Relaxed structures from a DFT study of Mo on Ge's site in GeTe (R3m)

They can include metastable forms and reference structures, such as a clean host or a free molecule. Learned potentials proposed many of the starting structures, and made any amorphous part.

A periodic cell (Ge24MoTe25, charge +4), relaxed in HSE06:
50
Lattice="0 0 -10.8076 10.4285 6.0209 -3.6025 0 -12.0418 -3.6025" pbc="T T T"
Ge 8.363 -4.853 -14.408
Ge 10.42 -1.198 -14.395
Te 0.024 -9.817 -13.277
Te 8.576 4.946 -13.169
Te 2.104 -6.074 -12.972
Te 4.214 -2.451 -12.956
Te 6.309 1.223 -12.977
Te 6.314 -6.036 -12.928
Te 8.377 -2.435 -12.914
Ge 2.026 -3.675 -10.86
Ge 6.132 -3.579 -10.939
Ge 4.186 0.06 -10.864
Ge 4.139 -7.237 -10.807
Ge 10.416 -3.608 -10.803
Ge 8.286 0.007 -10.835
Ge 6.219 3.587 -10.845
Ge 10.41 3.641 -10.805
Te 1.942 -1.097 -9.671
Te 4.168 -4.797 -9.377
Te 6.223 -1.167 -9.368
Te 10.416 -1.15 -9.354
Te 4.194 2.418 -9.362
Te 2.079 -8.47 -9.3
Te 0.017 -4.825 -9.33
Te 8.361 2.459 -9.325
Te 8.437 -4.86 -9.205
Ge 8.261 -2.434 -7.259
Ge 10.399 1.082 -7.331
Ge 2.064 -6.011 -7.215
Ge 6.275 -6.007 -7.233
Ge 4.176 -2.426 -7.19
Ge 2.025 1.165 -7.185
Ge 6.234 1.179 -7.204
Ge 8.322 4.801 -7.218
Te 4.215 -7.195 -5.774
Te 8.363 -0.018 -5.775
Te 2.084 -3.575 -5.709
Te 6.264 -3.599 -5.726
Te 0 -0.005 -5.66
Te 4.137 0.009 -5.699
Te 6.27 3.617 -5.715
Ge 2.151 -8.452 -3.661
Ge 4.262 2.456 -3.718
Ge 4.153 -4.875 -3.631
Ge 2.082 -1.223 -3.603
Ge 6.259 -1.232 -3.612
Ge 8.365 2.408 -3.634
Te 2.034 1.17 -2.083
Te 0.012 -2.314 -2.004
Mo 0.038 0.019 -0.422

A periodic cell (Ge24MoTe25, charge +4), relaxed in HSE06:
50
Lattice="0 0 -10.8076 10.4285 6.0209 -3.6025 0 -12.0418 -3.6025" pbc="T T T"
Ge 8.365 -4.85 -14.402
Ge 6.261 -1.23 -14.411
Ge 10.421 -1.187 -14.401
Te 0.018 -9.758 -13.189
Te 8.521 4.916 -13.081
Te 2.104 -6.077 -12.982
Te 6.309 1.223 -12.979
Te 6.309 -6.04 -12.944
Te 4.21 -2.453 -12.95
Te 8.377 -2.421 -12.928
Ge 2.032 -3.644 -10.876
Ge 6.104 -3.572 -10.929
Ge 4.157 0.043 -10.861
Ge 4.146 -7.238 -10.797
Ge 10.409 -3.618 -10.822
Ge 8.288 0.019 -10.832
Ge 6.225 3.59 -10.848
Ge 10.414 3.641 -10.8
Te 1.99 -1.132 -9.585
Te 4.152 -4.8 -9.37
Te 6.219 -1.166 -9.379
Te 4.196 2.419 -9.371
Te 2.093 -8.458 -9.31
Te 0.025 -4.814 -9.34
Te 8.417 -4.84 -9.269
Te 10.412 -1.154 -9.348
Te 8.355 2.457 -9.342
Ge 8.291 -2.444 -7.274
Ge 10.39 1.053 -7.322
Ge 2.068 -6.011 -7.207
Ge 6.297 -6.02 -7.238
Ge 4.186 -2.429 -7.196
Ge 2.046 1.177 -7.189
Ge 6.236 1.184 -7.195
Ge 8.328 4.804 -7.219
Te 4.217 -7.194 -5.774
Te 8.35 -0.029 -5.768
Te 2.095 -3.583 -5.724
Te 6.276 -3.597 -5.738
Te 0.015 0.003 -5.673
Te 4.155 0.015 -5.708
Te 6.262 3.613 -5.701
Ge 2.121 -8.468 -3.656
Ge 4.265 2.458 -3.728
Ge 4.165 -4.879 -3.627
Ge 2.071 -1.224 -3.622
Ge 8.365 2.435 -3.637
Te 0.02 -2.339 -2.068
Te 2.03 1.168 -2.116
Mo 0.022 0.009 -0.388

A periodic cell (Ge24MoTe25, charge +1, net moment 3 μB), relaxed in DD-RSH-CAM:
50
Lattice="0 0 -10.8076 10.4285 6.0209 -3.6025 0 -12.0418 -3.6025" pbc="T T T"
Ge 8.327 -4.853 -14.452
Ge 10.39 -1.175 -14.437
Te 0.039 -9.743 -13.106
Te 6.298 1.225 -12.954
Te 8.477 4.889 -13.033
Te 2.103 -6.052 -12.949
Te 6.273 -6.027 -12.926
Te 4.207 -2.409 -12.923
Te 8.361 -2.411 -12.921
Ge 4.146 -7.259 -10.851
Ge 2.066 -3.619 -10.862
Ge 6.147 -3.57 -10.895
Ge 10.404 -3.631 -10.867
Ge 4.166 -0.001 -10.874
Ge 8.306 -0.008 -10.87
Ge 10.392 3.611 -10.85
Ge 6.244 3.6 -10.842
Te 2.011 -1.121 -9.505
Te 2.103 -8.438 -9.304
Te 8.425 -4.854 -9.28
Te 0.022 -4.816 -9.332
Te 4.183 -4.787 -9.328
Te 6.244 -1.179 -9.346
Te 4.204 2.424 -9.316
Te 8.348 2.422 -9.322
Ge 6.255 -6.027 -7.254
Ge 8.333 -2.43 -7.26
Ge 10.416 1.083 -7.292
Ge 8.333 4.807 -7.286
Ge 2.08 -6.016 -7.24
Ge 4.181 -2.464 -7.234
Ge 2.076 1.197 -7.239
Ge 6.22 1.195 -7.249
Te 0.019 -7.198 -5.72
Te 4.212 -7.206 -5.749
Te 2.095 -3.597 -5.718
Te 6.273 -3.599 -5.73
Te 0.013 0.003 -5.708
Te 4.174 0.014 -5.704
Te 8.38 -0.012 -5.726
Te 6.26 3.612 -5.712
Ge 2.085 -8.441 -3.669
Ge 4.148 -4.848 -3.666
Ge 2.062 -1.221 -3.665
Ge 4.238 2.442 -3.738
Ge 8.339 2.403 -3.653
Ge 6.26 -1.216 -3.638
Te 0.012 -2.322 -2.075
Te 2.018 1.159 -2.108
Mo 0.007 0.003 -0.33

A periodic cell (Ge24MoTe25, net moment 2 μB), relaxed in DD-RSH-CAM:
50
Lattice="0 0 -10.8076 10.4285 6.0209 -3.6025 0 -12.0418 -3.6025" pbc="T T T"
Ge 8.332 -4.879 -14.466
Ge 10.399 -1.176 -14.439
Te 0.05 -9.746 -13.084
Te 2.109 -6.043 -12.958
Te 8.452 4.874 -13.043
Te 6.274 -6.029 -12.927
Te 4.209 -2.412 -12.93
Te 8.361 -2.422 -12.937
Te 6.28 1.207 -12.935
Ge 4.154 -7.259 -10.865
Ge 10.416 -3.601 -10.906
Ge 4.172 -0.007 -10.89
Ge 8.311 -0.001 -10.884
Ge 10.374 3.629 -10.864
Ge 2.079 -3.601 -10.847
Ge 6.204 -3.609 -10.849
Ge 6.258 3.609 -10.85
Te 2.014 -1.11 -9.482
Te 6.255 -1.179 -9.355
Te 2.106 -8.439 -9.304
Te 8.467 -4.854 -9.285
Te 0.013 -4.805 -9.342
Te 4.193 -4.797 -9.318
Te 4.214 2.431 -9.326
Te 8.349 2.422 -9.323
Ge 6.253 -6.076 -7.261
Ge 2.095 1.208 -7.267
Ge 6.223 1.202 -7.264
Ge 8.339 4.81 -7.282
Ge 2.067 -6.018 -7.246
Ge 4.185 -2.455 -7.236
Ge 8.355 -2.428 -7.246
Ge 10.41 1.158 -7.243
Te 0.02 -7.195 -5.727
Te 4.188 -7.214 -5.732
Te 2.087 -3.593 -5.734
Te 6.277 -3.611 -5.739
Te 0.028 0.011 -5.724
Te 4.175 0.015 -5.705
Te 8.377 0.002 -5.716
Te 6.264 3.614 -5.718
Mo 10.391 5.999 -3.838
Ge 2.08 -8.43 -3.686
Ge 4.155 -4.848 -3.679
Ge 2.095 -1.227 -3.707
Ge 4.157 2.394 -3.667
Ge 8.296 2.428 -3.659
Ge 6.252 -1.226 -3.643
Te 0.036 -2.282 -2.08
Te 1.952 1.119 -2.098

A periodic cell (Ge24MoTe25, net moment 4 μB), relaxed in DD-RSH-CAM:
50
Lattice="0 0 -10.8076 10.4285 6.0209 -3.6025 0 -12.0418 -3.6025" pbc="T T T"
Ge 8.325 -4.844 -14.476
Ge 10.394 -1.203 -14.475
Te 0.037 -9.666 -13.028
Te 2.114 -6.026 -12.95
Te 6.291 1.22 -12.951
Te 8.46 4.88 -13.026
Te 6.269 -6.019 -12.925
Te 4.206 -2.41 -12.915
Te 8.359 -2.41 -12.934
Ge 4.144 -7.264 -10.865
Ge 2.065 -3.615 -10.854
Ge 6.2 -3.602 -10.875
Ge 10.391 -3.61 -10.871
Ge 4.162 -0.03 -10.872
Ge 8.322 -0.009 -10.877
Ge 10.399 3.605 -10.874
Ge 6.245 3.602 -10.837
Te 2.076 -1.16 -9.429
Te 2.1 -8.434 -9.308
Te 0.024 -4.82 -9.331
Te 4.178 -4.8 -9.334
Te 8.41 -4.841 -9.282
Te 6.27 -1.183 -9.348
Te 4.199 2.421 -9.319
Te 8.353 2.412 -9.322
Ge 2.067 -6.034 -7.257
Ge 6.245 -6.025 -7.263
Ge 4.159 -2.445 -7.269
Ge 8.335 -2.431 -7.251
Ge 10.412 1.146 -7.271
Ge 2.073 1.193 -7.255
Ge 6.213 1.195 -7.263
Ge 8.336 4.809 -7.277
Te 0.019 -7.199 -5.709
Te 4.205 -7.21 -5.746
Te 2.096 -3.603 -5.729
Te 6.27 -3.596 -5.729
Te 0.014 0.004 -5.719
Te 4.177 0.009 -5.706
Te 8.364 -0.008 -5.732
Te 6.261 3.611 -5.713
Ge 2.057 -8.427 -3.666
Ge 4.156 -4.836 -3.672
Ge 2.072 -1.242 -3.668
Ge 6.24 -1.22 -3.654
Ge 4.206 2.424 -3.726
Ge 8.337 2.394 -3.661
Te 0.015 -2.344 -2.079
Te 2.02 1.163 -2.109
Mo 0.031 0.016 -0.302

A periodic cell (Ge24MoTe25, charge +4), relaxed in DD-RSH-CAM:
50
Lattice="0 0 -10.8076 10.4285 6.0209 -3.6025 0 -12.0418 -3.6025" pbc="T T T"
Ge 8.359 -4.856 -14.422
Ge 10.42 -1.194 -14.408
Te 0.023 -9.815 -13.255
Te 8.573 4.945 -13.135
Te 2.101 -6.073 -12.955
Te 6.309 1.221 -12.962
Te 6.309 -6.037 -12.917
Te 4.211 -2.45 -12.944
Te 8.373 -2.436 -12.903
Ge 2.03 -3.67 -10.87
Ge 6.147 -3.589 -10.95
Ge 8.284 0.003 -10.852
Ge 4.182 0.056 -10.879
Ge 6.212 3.583 -10.857
Ge 4.143 -7.233 -10.825
Ge 10.424 -3.604 -10.834
Ge 10.406 3.639 -10.82
Te 1.944 -1.1 -9.65
Te 4.172 -4.799 -9.359
Te 6.223 -1.169 -9.352
Te 2.082 -8.469 -9.29
Te 0.017 -4.823 -9.313
Te 10.416 -1.153 -9.342
Te 4.189 2.416 -9.346
Te 8.357 2.456 -9.315
Te 8.445 -4.854 -9.194
Ge 8.268 -2.433 -7.269
Ge 10.399 1.099 -7.343
Ge 2.066 -6.016 -7.231
Ge 6.281 -6.014 -7.247
Ge 4.18 -2.427 -7.203
Ge 2.025 1.165 -7.204
Ge 6.239 1.18 -7.222
Ge 8.326 4.804 -7.241
Te 4.214 -7.194 -5.758
Te 8.362 -0.014 -5.756
Te 2.081 -3.579 -5.699
Te 6.265 -3.6 -5.71
Te 0.001 -0.005 -5.655
Te 4.139 0.011 -5.688
Te 6.275 3.62 -5.704
Ge 2.144 -8.453 -3.675
Ge 4.249 2.449 -3.732
Ge 4.148 -4.875 -3.648
Ge 2.089 -1.218 -3.633
Ge 6.256 -1.229 -3.627
Ge 8.362 2.418 -3.646
Te 2.028 1.166 -2.078
Te 0.021 -2.31 -1.993
Mo 0.032 0.016 -0.4

A periodic cell (Ge24MoTe25, charge +4), relaxed in DD-RSH-CAM:
50
Lattice="0 0 -10.8076 10.4285 6.0209 -3.6025 0 -12.0418 -3.6025" pbc="T T T"
Ge 8.357 -4.856 -14.415
Ge 10.418 -1.181 -14.413
Te 0.021 -9.756 -13.158
Te 8.516 4.913 -13.051
Te 2.104 -6.074 -12.958
Te 6.308 1.221 -12.963
Te 6.3 -6.041 -12.925
Te 4.207 -2.452 -12.942
Te 8.368 -2.422 -12.916
Ge 2.034 -3.633 -10.883
Ge 6.126 -3.58 -10.938
Ge 10.42 -3.613 -10.857
Ge 4.153 0.037 -10.874
Ge 8.282 0.013 -10.854
Ge 6.216 3.585 -10.856
Ge 4.153 -7.232 -10.82
Ge 10.405 3.638 -10.813
Te 1.993 -1.131 -9.555
Te 4.158 -4.8 -9.351
Te 6.223 -1.168 -9.356
Te 4.191 2.416 -9.351
Te 2.098 -8.454 -9.3
Te 0.023 -4.812 -9.324
Te 8.418 -4.83 -9.263
Te 10.412 -1.157 -9.339
Te 8.35 2.45 -9.323
Ge 6.297 -6.026 -7.257
Ge 8.301 -2.448 -7.28
Ge 10.394 1.073 -7.331
Ge 2.071 -6.017 -7.23
Ge 4.19 -2.434 -7.208
Ge 2.045 1.176 -7.207
Ge 6.245 1.186 -7.218
Ge 8.33 4.806 -7.244
Te 4.215 -7.195 -5.758
Te 2.089 -3.59 -5.712
Te 6.276 -3.6 -5.721
Te 0.015 0.004 -5.666
Te 4.16 0.017 -5.698
Te 8.353 -0.024 -5.748
Te 6.271 3.617 -5.695
Ge 2.113 -8.468 -3.669
Ge 2.082 -1.216 -3.654
Ge 4.247 2.448 -3.742
Ge 8.36 2.439 -3.655
Ge 4.156 -4.882 -3.649
Ge 6.258 -1.225 -3.627
Te 0.03 -2.343 -2.061
Te 2.034 1.171 -2.112
Mo 0.016 0.006 -0.371
